Experiment gives CuTaS3 (Pnma) an optical gap of 1.0 eV (roughly, at an unstated temperature, by diffuse reflectance, on a powder).
Q: What does DD-r2SCANH with spin-orbit coupling give for the copper tantalum sulfide CuTaS3 in No. 62?
A: The calculated band gap is 1.11 eV.

Task: estimate the r2SCAN meta-GGA result for Sc2Pt in Pnma.
Answer: bulk modulus 97 GPa

Task: estimate the r2SCAN meta-GGA result for the (101) surface plane of TiNi2Rh intermetallic in No. 123.
Answer: work function 4.11 eV

Q: What does r2SCAN meta-GGA give for CaCu3Rh4O12 in Im-3?
A: The elongation of the equilibrium shape is 1, the flatness of the equilibrium shape is 1, the share of the equilibrium shape on its main form of face is 50 %, the mean surface energy of the equilibrium shape is 1.44 J/m², the formation energy of a 5 nm particle is -1.016 eV per atom and the sphericity of the equilibrium shape is 0.94.